Calculated properties

When LuSbO4 (I41/a) is calculated with HSE06, the atomic volume is 12 A^3/atom.

When Y2S3 (R-3c, rhombohedral) is calculated with r2SCAN+D3(BJ)-ATM, the atomic volume is 25 A^3/atom. Experimentally, Y2S3 (P21/m) has a volume of 23.57 Å³/atom (293 K, diffraction).

We ran SevenNet-0 (machine-learned potential) on antiperovskite Mn3PtN (remark: not the ground state) and found that its atomic volume is 12 A^3/atom. In the lab, Mn3PtN (Pm-3m) shows a volume of 12.53 Å³/atom (diffraction).

When VSe (P63/mmc, hexagonal) (under biaxial strain of -0.8% in the (0001) plane) is calculated with LDA (remark: not the ground state), the atomic volume is 16 A^3/atom. In the lab, unstrained VSe (P63/mmc) shows a volume of 16.59 Å³/atom (diffraction).

We ran PBEsol on LaPtSbO6 (P312, trigonal) (under biaxial strain of -1.6% in the (0001) plane) and found that its atomic volume is 14 A^3/atom.

We ran MACE-MPA-0 (machine-learned potential) on BSi2As (I-42d) (+1.5% biaxial strain in the (001) plane) and found that its atomic volume is 16 A^3/atom.

We ran HSE06 on CaAg2In (Fm-3m, cubic) (under an applied pressure of 6 GPa) and found that its atomic volume is 20 A^3/atom.

We ran HSEsol on Ga3NAs2 (P3m1) and found that its atomic volume is 18 A^3/atom.

When Sc3W2Se (Immm, orthorhombic) is calculated with PBEsol, the atomic volume is 19 A^3/atom.

When BeZn3S3Se (R3m, rhombohedral) is calculated with r²SCAN, the atomic volume is 19 A^3/atom.

When VRh (P2/m, monoclinic) (under biaxial strain of +2% in the (001) plane) is calculated with r2SCAN+SOC, the atomic volume is 14 A^3/atom. In the lab, unstrained VRh (P4/mmm) shows a volume of 13.58 Å³/atom (diffraction).

When La4Ag3Zn (P4/mmm, tetragonal) is calculated with vdW-DF3-opt2, the atomic volume is 27 A^3/atom.